DFT results

[SOGGA11] LuAlCO (#166): V/N = 13.1 Å^3/atom
[PBE0] Ga₂CrN₃ (gallium chromium nitride) (#12): V/N = 9.2 Å^3/atom
[TM] V₃Fe intermetallic (#223): V/N = 12.4 Å^3/atom
[r2SCAN] CaCdHgF6 (Imm2): V/N = 13.6 Å^3/atom
[r2SCANh+SOC] SrSnS3 (R-3c): V/N = 24.0 Å^3/atom
[r2SCAN+rVV10] VF₂Cl₂ (#13), at 4.5 gigapascals: V/N = 15.7 Å^3/atom
[r2SCAN] RuNiCu₄ intermetallic (#123): V/N = 11.7 Å^3/atom
[PET-OMat-S (machine-learned potential)] MgSc₂In intermetallic (#123): V/N = 22.6 Å^3/atom
[rev-vdW-DF2] YSeF (P4/nmm): V/N = 17.7 Å^3/atom; vs experiment: YSeF (Pnma): volume 21.28 Å³/atom (diffraction)
[r2SCAN] CaZnGa₂ intermetallic (#63): V/N = 19.2 Å^3/atom
[LDA] LiLuNiSn intermetallic (#216), under biaxial strain of +1% in the (001) plane: V/N = 15.8 Å^3/atom
[GFN1-xTB (tight binding)] zinc-blende gallium nitride, uniaxial strain ∥ [111]: +3%: V/N = 13.1 Å^3/atom; vs experiment: unstrained GaN (P63mc): volume 11.52 Å³/atom (diffraction)